crystal	symmetry	case	expt.	method	remark	result
Ca2HfZrSb4 (calcium hafnium zirconium antimonide)	P2/m	-	-	DFT-r2SCAN	-	wavenumber of the lowest-lying optical phonon at the Brillouin zone centre (negative if imaginary) 61.04 1/cm
YScAl2N4 (yttrium scandium aluminum nitride)	R3m	(10-10) plane strained biaxially by -1.6%	-	DFT-r2SCAN	-	lattice parameter along the a axis 3.123 angstrom; lattice parameter c 29.95 angstrom; D_calc 4.870 g/cc; mean nearest-neighbor separation 2.138 angstrom; shortest Al–neighbor distance in the first coordination shell 2.073 angstrom; maximum first-shell bond length around aluminum 2.176 angstrom
Mg2BeP2	P3m1	-	-	WC	-	directionally averaged hole effective mass (harmonic mean) 0.421 m_e
TaTi3C2 (tantalum titanium carbide)	Pm	using the HfTi3C2 cell parameters	-	r2SCAN+SOC	-	density of states within about 0.2 eV of the Fermi energy 0.734 states/eV per atom
Pt5GaP (platinum gallium phosphide)	P4/mmm	ε_[110] = -3%, uniaxial	unstrained Pt5GaP (tetragonal 1-5-1 layered structure, P4/mmm): a = 3.9, c = 6.856 Å (300 K, synchrotron powder XRD)	DFT-r2SCAN	-	lattice parameter along the a axis 3.867 angstrom; lattice parameter c 6.967 angstrom; D_calc 17.16 g/cc; mean nearest-neighbor separation 2.495 angstrom; shortest Pt–neighbor distance in the first coordination shell 2.420 angstrom; maximum first-shell bond length around platinum 2.802 angstrom
RuRh intermetallic	P4/nmm	-	-	MGGAC	-	density of states within about 0.2 eV of the Fermi energy 1.025 states/eV per atom; average v_F 5.742 10⁵ m/s
YCuSn intermetallic	P63mc	-	-	PET-OMAD-S (machine-learned potential)	-	ΔE_f -0.7 eV/atom
HfNi6Al	P4/mmm	-	-	DFT-HSE06	-	theoretical VBM–CBM gap 0.0 eV
Hg2ZnSeTe2	Imm2	ε_[100] = -2.4%, uniaxial	-	DFT-r2SCAN	-	strain energy 2.717 meV atom⁻¹; uniaxial stress (+ tensile, − compressive) -1.177 GPa
TaIrAl intermetallic	Imma	-	-	DFT-PBEsol	-	density of states within about 0.2 eV of the Fermi energy 0.885 states/eV per atom; Hill-averaged shear modulus G_H 113.4 GPa; E_VRH 294.7 GPa; Poisson's ratio (Voigt–Reuss–Hill average) 0.299; polycrystalline longitudinal sound velocity 5.198 km s⁻¹; S-wave velocity of the polycrystalline material 2.784 km s⁻¹
TiCrNiAl intermetallic	F-43m	-	-	MACE-MPA-0 (machine-learned potential)	without LO-TO splitting	top zone-centre optical mode 301 1/cm
NbTe2Br2	P-1	-	-	r2SCAN+D3(BJ)-ATM	-	effective mass of electrons 0.89 m_e